formula  symmetry  system  functional  result  measured
orthorhombic Fe2Sr3O5  Immm  +0.5% biaxial strain in the (001) plane  GGA-PBEsol  mean density of states in a window of roughly ±0.2 eV centred on EF 0.502 states/eV per atom; spin polarization near EF -70.69 %; maximum local spin moment 2.127 Bohr magnetons; ⟨σ∥⟩ (tension positive) 1.147 GPa  Fe2Sr3O5 (Immm): ordered moment 2.76 μB (for Fe, at 1.4 K, by neutron diffraction, on a powder)
fluorite-type SnO2  Fm-3m  -  rSCAN  calculated Eg^dir 2.118 eV  SnO2 (rutile, P42/mnm): band gap 3.5 eV